{"compound": "YBiO4", "space_group": "Pbcm", "method": "HSE06+D3", "calculated direct band gap [eV]": 2.61, "calculated E_gap with SO coupling [eV]": 2.65, "crystal density [g/cm3]": 7.94, "energy relative to competing phases [meV per atom]": -2}
{"compound": "tetragonal Be₂Y₃P₄N₁₁", "space_group": "P4bm, tetragonal", "method": "PBE0", "calculated direct band gap [eV]": 4.21, "calculated E_gap with SO coupling [eV]": 4.17, "crystal density [g/cm3]": 4.29, "energy relative to competing phases [meV per atom]": 76}
{"compound": "orthorhombic CuSrBaH₅", "space_group": "Ama2, orthorhombic", "method": "HSE06", "calculated direct band gap [eV]": 3.18, "calculated E_gap with SO coupling [eV]": 2.64}
{"compound": "famatinite (Cu₃SbS₄)", "method": "HSE06", "calculated direct band gap [eV]": 0.82, "crystal density [g/cm3]": 4.64, "energy relative to competing phases [meV per atom]": -35, "experimental value": "band gap = 0.74 eV (famatinite, 298 K), density = 4.687 g/cm³ (famatinite, 299 K, X-ray density)"}
{"compound": "triclinic SnAlLiF₈", "space_group": "P1̄, triclinic", "method": "HSE06", "calculated direct band gap [eV]": 7.16}
{"compound": "monoclinic CuLaOI₂", "space_group": "P2₁/m, monoclinic", "method": "HSE06", "calculated direct band gap [eV]": 3.32, "calculated E_gap with SO coupling [eV]": 3.15}
{"compound": "monoclinic SnGe₂O₆", "space_group": "C2/c, monoclinic", "method": "r²SCANh", "calculated direct band gap [eV]": 4.21, "calculated E_gap with SO coupling [eV]": 4.11, "crystal density [g/cm3]": 5.03, "energy relative to competing phases [meV per atom]": 77}
{"compound": "monoclinic MgCu₂SiTe₄", "space_group": "Pc, monoclinic", "method": "HSE06", "calculated direct band gap [eV]": 1.58}
{"compound": "tetragonal Lu₃Si₆N₁₁", "space_group": "P4bm, tetragonal", "method": "r²SCAN", "calculated direct band gap [eV]": 3.53}
{"compound": "triclinic Al₂Ca₃Te₂O₁₂", "space_group": "P1, triclinic", "method": "HSE06", "calculated direct band gap [eV]": 4.21}
{"compound": "triclinic Ga₇MnCuAg₇O₈S₈", "space_group": "P1, triclinic", "method": "HSE06", "calculated direct band gap [eV]": 0.47}
{"compound": "tetragonal ScCsTe₂", "space_group": "I4/mcm, tetragonal", "method": "r²SCAN+rVV10", "calculated direct band gap [eV]": 1.83}
{"compound": "BiScO4", "space_group": "P2/c", "method": "HSE06", "calculated direct band gap [eV]": 2.65, "calculated E_gap with SO coupling [eV]": 2.67}
{"compound": "tetragonal Ge₂SiO₆", "space_group": "P4₂/mnm, tetragonal", "method": "HSEsol", "calculated direct band gap [eV]": 5.04, "crystal density [g/cm3]": 5.79, "energy relative to competing phases [meV per atom]": 43}
{"compound": "orthorhombic Cu₂SiS₃", "space_group": "Imm2, orthorhombic", "method": "HSE06", "calculated direct band gap [eV]": 1.23, "crystal density [g/cm3]": 3.91, "energy relative to competing phases [meV per atom]": 15, "experimental value": "Cu2SiS3 (Cc): band gap = 2.56 eV (powder); Cu2SiS3 (tetragonal): density = 3.89 g/cm³ (low-temperature modification, from X-ray cell)"}
{"compound": "tetragonal Sr₂BaGeO₅", "space_group": "I4/mcm, tetragonal", "method": "HSE06", "calculated direct band gap [eV]": 4.40, "calculated E_gap with SO coupling [eV]": 4.40, "crystal density [g/cm3]": 5.54, "energy relative to competing phases [meV per atom]": 13}
{"compound": "orthorhombic TiTl₂O₅", "space_group": "Pnma, orthorhombic", "method": "HSE06", "calculated direct band gap [eV]": 1.61, "calculated E_gap with SO coupling [eV]": 1.46, "crystal density [g/cm3]": 8.40, "energy relative to competing phases [meV per atom]": 68}
{"compound": "orthorhombic Cd₂AgTlS₄", "space_group": "P222₁, orthorhombic", "method": "HSE06", "calculated direct band gap [eV]": 1.04, "calculated E_gap with SO coupling [eV]": 1.04}
{"compound": "CaB2O4", "space_group": "Pbcn", "method": "r²SCAN", "calculated direct band gap [eV]": 6.15}
{"compound": "monoclinic Bi₂O₇Se", "space_group": "P2₁/c, monoclinic", "method": "HSE06", "calculated direct band gap [eV]": 1.99, "calculated E_gap with SO coupling [eV]": 1.99}
{"compound": "Sr3NiAs2S2", "space_group": "Cmcm", "method": "HSE06", "calculated direct band gap [eV]": 1.07, "calculated E_gap with SO coupling [eV]": 1.04}
{"compound": "triclinic Zr₃Ca₂O₈", "space_group": "P1̄, triclinic", "method": "HSE06", "calculated direct band gap [eV]": 5.18, "crystal density [g/cm3]": 4.56}
{"compound": "triclinic NbTaCs₈As₂S₆", "space_group": "P1, triclinic", "method": "HSE06+D3", "calculated direct band gap [eV]": 2.65, "calculated E_gap with SO coupling [eV]": 2.52, "energy relative to competing phases [meV per atom]": 61}
{"compound": "rhombohedral ThCeO₄", "space_group": "R3̄m, rhombohedral", "method": "HSE06", "calculated direct band gap [eV]": 3.58}
{"compound": "ZnNiF6", "space_group": "R-3", "method": "HSEsol", "calculated direct band gap [eV]": 3.91, "crystal density [g/cm3]": 4.48, "energy relative to competing phases [meV per atom]": -38}
{"compound": "beta-BiCsS₂", "method": "HSE06", "calculated direct band gap [eV]": 2.50, "calculated E_gap with SO coupling [eV]": 2.10, "experimental value": "band gap = 1.43 eV (β, CsSbS2 type)"}
{"compound": "monoclinic TaLuO₄", "space_group": "P2/c, monoclinic", "method": "HSE06", "calculated direct band gap [eV]": 6.17, "calculated E_gap with SO coupling [eV]": 6.02, "crystal density [g/cm3]": 9.39, "energy relative to competing phases [meV per atom]": -60, "experimental value": "TaLuO4 (phase not stated): density = 9.75 g/cm³"}
{"compound": "rhombohedral La₄C₉", "space_group": "R3c, rhombohedral", "method": "HSE06", "calculated direct band gap [eV]": 1.03}
{"compound": "chalcopyrite-type CuPN₂", "method": "HSE06", "calculated direct band gap [eV]": 3.72, "crystal density [g/cm3]": 5.30, "energy relative to competing phases [meV per atom]": -13}
{"compound": "spinel MgRh2O4", "space_group": "Fd-3m", "method": "HSE06", "calculated direct band gap [eV]": 3.10, "calculated E_gap with SO coupling [eV]": 3.12}
{"compound": "high-temperature GeSe₂", "method": "HSE06", "calculated direct band gap [eV]": 2.44, "experimental value": "band gap = 2.74 eV (at an unstated temperature)"}
{"compound": "trigonal AlHoTeO₆", "space_group": "P312, trigonal", "method": "HSE06", "remark": "4f levels left out", "calculated direct band gap [eV]": 5.74, "calculated E_gap with SO coupling [eV]": 5.49}